When intermetallic W2Nb in Cmcm (ε_biax = +2.4% in the (100) plane) is calculated with r2SCAN meta-GGA, the lowest optical phonon frequency at Γ (imaginary shown as negative) is 121.3 1/cm.
When In7As3Sb4 in R3m is calculated with DFT (PBEsol), the formation enthalpy is -0.10 eV atom⁻¹.
We ran r2SCAN meta-GGA on AlSn3C3N in Pm and found that its cell volume per atom is 14.7 Å³ per atom.
When RbN3 (rubidium azide) in R-3m is calculated with mBEEF, the cell volume per atom is 23.7 Å³ per atom.
When MgCu2Zn3 in Cmmm is calculated with DFT (PBEsol), the N(E) within ~0.4 eV of EF is 0.286 states/eV per atom and the Γ-point frequency of the computational cell's topmost phonon branch is 310.3 1/cm.
We ran r2SCAN meta-GGA on NaO3 (sodium ozonide) in P21 and found that its lowest optical phonon frequency at Γ (imaginary shown as negative) is 79.90 1/cm.
When ordered TiSi0.5Ge1.5 in Amm2 (lattice fixed to that of Mo2SiGe3) is calculated with r2SCAN meta-GGA, the λep is 0.752 and the electronic MFP λe (T = 300 K) is 3.421 nm.
When GaAl2N3 (gallium aluminum nitride) in P-3m1 (at a pressure of 6 GPa) is calculated with HSE06 hybrid DFT, the calculated band-gap energy is 4.51 eV. As measured, GaAl2N3 (alloy, P63mc) has a band gap of 4.87 eV (film, optical transmittance and reflectance).